First-principles data

Crystal  Space group  Case  Theory  Result  observed
Al2Zr5C3  R-3m  -  PET-MAD-S 1.6 (machine-learned potential)  V/N 16.6 Å³ per atom  -
SiGe  P3m1  -  DFT (PBEsol)  ΔEf 0.02 eV per atom  -
Li2F  P-3m1  -  PBE+SOC  average DOS within approximately ±0.2 eV of the Fermi level 0.135 states/eV per atom  -
PtCo3Si4  R3  uniaxial strain ∥ [0001]: +2%  DFT (PBE)  V/N 11.9 Å³ per atom  -
CoNa5F8  R-3m  -  PBE+U  ΔEf -2.76 eV per atom  -
Cs2Pb2Cl3I3  Pmm2  at 1 GPa  PBE+rVV10L  theoretical direct band gap 1.781 eV  -
Mo3TiN4  P-6m2  uniaxial strain ∥ [11-20]: +0.8%  DFT (PBEsol)  theoretical energy band gap 0.00 eV  -
ZnCu3NiCo3  P-6m2  at 6 GPa  RPBE  net magnetic moment μ 0.61 μB per atom  -
anatase (titanium dioxide)  -  -  DFT (PBEsol)  V/N 11.4 Å³ per atom  volume 11.35 Å³/atom (298 K, diffraction)
Pb6SiC3  R3m  -  vdW-DF2  average DOS within approximately ±0.2 eV of the Fermi level 0.484 states/eV per atom  -
AlB2-type vanadium diboride  -  -1% biaxial strain parallel to (0001)  MACE-MPA-0 (machine-learned potential)  V/N 7.7 Å³ per atom  unstrained VB2 (P6/mmm): volume 7.82 Å³/atom (diffraction)
NbW2TiS8  P3m1  -1% biaxial strain parallel to (0001)  PBE+D3(BJ)  relative change in the (0001) interplanar spacing 0.330 %  -
AlPdLi2  F-43m  -  PET-MAD-S 1.6 (machine-learned potential)  V/N 14.1 Å³ per atom  volume 13.72 Å³/atom (diffraction)
GaAlAsSb  P3m1  -  DFT (PBE)  a-axis lattice constant 4.211 Å; lattice parameter c 6.954 Å; mass density 4.562 g/cm3; mean nearest-neighbour distance 2.545 Å  -
W2NbO8  Cmmm  -  PW91  average DOS within approximately ±0.4 eV of the Fermi level 0.148 states/eV per atom  -
CaZnHf2O6  P4/mmm  -  DFT (PBE)  ΔEf -2.71 eV per atom  -
Al2Ga3AsSb4  Imm2  -  DFT (PBE)  V/N 29.0 Å³ per atom  -
PbNaLi2  Fm-3m  -  DFT (r2SCAN)  average DOS within approximately ±0.2 eV of the Fermi level 0.416 states/eV per atom; average Fermi velocity 6.610 10⁵ m/s  -
Co2Rb3F9  P63/mmc  -  PBE+U  ΔEf -2.63 eV per atom  -
C15 Ni2La  Fd-3m  +1.5% biaxial strain parallel to (111)  DFT (PBE)  a-axis lattice constant 7.413 Å; mass density 8.363 g/cm3; mean nearest-neighbour distance 2.735 Å; shortest La–X distance (X in the first shell) 3.015 Å; maximum first-shell La–neighbour separation r_max 3.217 Å; relative change in the (111) interplanar spacing -1.511 %  unstrained Ni2La (C15, Fd-3m): a = 7.34 Å
ScGa6InN8  P-42m  cell parameters taken from InGa6AlN8  DFT (PBE)  mean nearest-neighbour distance 1.974 Å; mean distance between the scandium site and the 4 closest atoms 2.051 Å  -
IrPd  R-3m  -  PET-OMat-S (machine-learned potential)  V/N 14.8 Å³ per atom  -
Sn2SrBa3O8  Amm2  -  DFT (PBE)  electron band mass 0.38 mₑ  -
CoLa2O4  Cmce  relaxed from Cmc2_1  DFT (PBEsol)  V/N 12.9 Å³ per atom  volume 13.50 Å³/atom (diffraction)